Simulation summary

Formula, Space group, System, Theory, Remark, Result, measured
TaSi, P-6m2, -, DFT (r2SCAN), -, D(E) averaged from about 0.2 eV below to about 0.2 eV above E_F 0.371 states/eV per atom; average v_F 7.078 10⁵ m/s, -
C1 Hf3 P2, "Immm, #71", -, OFR2, -, D(E) averaged from about 0.2 eV below to about 0.2 eV above E_F 0.343 states/eV per atom, -
Cd2 Hg2 S5 Zn1, "I4̄m2, #119", "biaxial ε_∥ = -1%, (001) plane", hybrid DFT (HSE06), -, a 4.052 Å; cell parameter along the c axis 29.60 Å; ρ 5.819 g/cm³; avg. NN distance r_NN 2.492 Å; shortest S nearest-neighbour distance 2.381 Å; d_max from S to its first coordination shell 2.552 Å, -
Be4 Br6 Cl1 I1, "P1, #1", -, rVV10, -, electron effective mass m* 0.34 m_e, -
Au1 Cu2 Ni1, "R3m, #160", -, DFT (r2SCAN), -, E_form 0.14 eV atom⁻¹, -
anti-CdI2-type Ti₂O, -, uniaxially strained by -1% along [11̄00], HISS, -, D(E) averaged from about 0.2 eV below to about 0.2 eV above E_F 0.229 states/eV per atom; average v_F 5.504 10⁵ m/s; strain energy 1.176 meV per atom; uniaxial tensile stress (negative in compression) -3.310 GPa, -
AlB2-type ScB2, P6/mmm, -, PET-OMAD-S (machine-learned potential), -, cell volume per atom 9.8 Å³/atom, volume = 10.08 Å³/atom (diffraction)
cubic perovskite SrFeO3, Pm-3m, -, TM, -, computed band-gap energy 0.00 eV, "SrFeO3 (Pm-3m): band gap = 0.0 eV (film, ellipsometry)"
Ba2 O4 Pt1, "Cmmm, #65", -, SG4, doubtful, electron effective mass m* 2.73 m_e, -
Hf1 N3 Ti1 V1, "P3m1, #156", "biaxial ε_∥ = +1.6%, (0001) plane", WC, -, cell volume per atom 10.0 Å³/atom, -
Br5 Ca1 I1 Th1, "P1, #1", -, r2SCAN+D3(BJ), -, ρ 4.434 g/cm³; avg. NN distance r_NN 2.875 Å; a 7.049 Å; cell parameter along the b axis 7.100 Å; cell parameter along the c axis 7.139 Å; mean I–neighbor distance (2 nearest neighbors) 3.093 Å, -
Co4 Mg1 Zr1, "F4̄3m, #216", -, PBEsol+DMFT, -, maximum PM-phase persistent d-shell moment 0.407 μ_B; largest instantaneous d-shell magnetic moment 1.486 μ_B; effective mass enhancement 1.718, -
Pt1 Rh1, "P4/nmm, #129", -, MS1, -, cell volume per atom 14.2 Å³/atom, -
Al1 N5 Sc2 Y2, "R3̄m, #166", -, DFT (r2SCAN), -, lowest ω_opt(Γ) (< 0 if imaginary) 92.60 cm^-1, -
Co2 Cu1 Ti3, "P4/mmm, #123", "(001)-plane biaxial strain: +3%, cell clamped out of plane", PET-OMat-S (machine-learned potential), -, lowest ω_opt(Γ) (< 0 if imaginary) 73.80 cm^-1, -
Mo2MnVPt4, Cmmm, -, N12, -, D(E) averaged from about 0.2 eV below to about 0.2 eV above E_F 0.864 states/eV per atom; DOS spin polarization near E_F 7.55 %; maximum spin magnetic moment on a single atom 2.718 μ_B, -